First-principles data

crystal	symmetry	case	method	volume [Å³ per atom]	experiment
fluorite-type Sn₂Pt	-	-0.75% biaxial strain in the (111) plane	PBEsol	22	unstrained Sn2Pt (Fm-3m): volume = 22.25 Å³/atom (diffraction)
zirconium tungsten titanium carbide Zr₂WTi₂C₅	#166	-	HSE06	11	-